DFT results

## AlCu (P4/mmm), -1% biaxial strain in the (110) plane
DFT-r2SCAN results
average volume per atom: 12.8 Å3/atom
experimental value: unstrained AlCu (C2/m): volume = 14.03 Å³/atom (diffraction)

## Ni2In-type Mn2Sn
SevenNet-l3i5 (machine-learned potential) results
average volume per atom: 16.1 Å3/atom
experimental value: volume = 15.23 Å³/atom (diffraction)

## cadmium mercury sulfide Cd5HgS6 (#8)
Stillinger-Weber (force field) results
average volume per atom: 24.9 Å3/atom

## ordered Cd0.4Zn0.6S0.6Se0.4 (#160)
Stillinger-Weber (force field) results
average volume per atom: 22.7 Å3/atom